Within r2SCAN+rVV10, the (11-20) surface of RbNbCl6 [R-3m] (14.4 Å film) is found to have a computed energy gap of 2.26 eV.
BeZnSi2As4 [I-4] was studied in hybrid DFT (HSE06), where its computed energy gap equals 1.79 eV.
Within HSEsol, triclinic BeZn3HgTe5 [P1] is found to have a computed energy gap of 1.92 eV.
Within hybrid DFT (HSE06), the (001) surface plane of orthorhombic CrSbS3 [Pnma] (12.5 Å thin film) is found to have a computed energy gap of 1.74 eV. As measured, bulk CrSbS3 (Pnma) has a band gap of 0.9 eV (resistivity against temperature).
A slab model of the (11-20) surface of TiAgIn (about 9 Å thick, with magnesium in place of the outermost silver) was studied in hybrid DFT (HSE06), where its computed energy gap equals 0.00 eV.
The (11-20) surface plane of rhombohedral ordered Sn0.4Ge0.6Se0.2Te0.8 [R3m] (4.3 Å thin film) was studied in DFT (r2SCAN), where its computed energy gap equals 1.08 eV.
Within hybrid DFT (HSE06), the (010) surface of Sn2STe [Pmc21] (4.6 Å film) (remark: doubtful: the cells may differ in a second way, such as a distortion that only some of them made, so their differences needn't come from the stated change) is found to have a computed energy gap of 1.85 eV.
The (100) surface plane of tetragonal CaAg2Ge2 [I4/mmm] (8.6 Å thin film) was studied in hybrid DFT (HSE06), where its computed energy gap equals 0.00 eV.